| crystal | symmetry | system | lab value | theory | remark | highest zone-center phonon [cm-1] |
|---|---|---|---|---|---|---|
| Ru3Pt2Ni3 | P4mm | - | - | PET-OMat-S (machine-learned potential) | without LO-TO splitting | 232 |
| SnBiPd2 | P-6m2 | - | - | PBE | without LO-TO splitting | 174 |
| MoSSe | P-6m2 | -2% biaxial strain in the (0001) plane | MoSSe (Janus 2H-type monolayer, P3m1): highest zone-centre phonon = 441 cm⁻¹ (monolayer, 298 K, Raman) | MACE-MPA-0+D3(BJ) (machine-learned potential) | without LO-TO splitting | 489 |
| La4N3F3 | P2/m | - | - | r2SCAN | without LO-TO splitting | 555 |
| D019 yttrium trialuminide | - | -2.4% biaxial strain parallel to (0001) | - | PET-OMAD-S (machine-learned potential) | without LO-TO splitting | 306 |
| magnesium tin nitride | P3m1 | - | - | RPBE | without LO-TO splitting | 623 |
| zinc-blende aluminum arsenide | F-43m | +0.5% biaxial strain parallel to (001) | unstrained AlAs (zinc blende, F-43m): highest zone-centre phonon = 363 cm⁻¹ (Raman) | PBEsol | without LO-TO splitting | 351 |
| Zn5HgS5Te | P3m1 | - | - | MACE-MPA-0 (machine-learned potential) | without LO-TO splitting | 314 |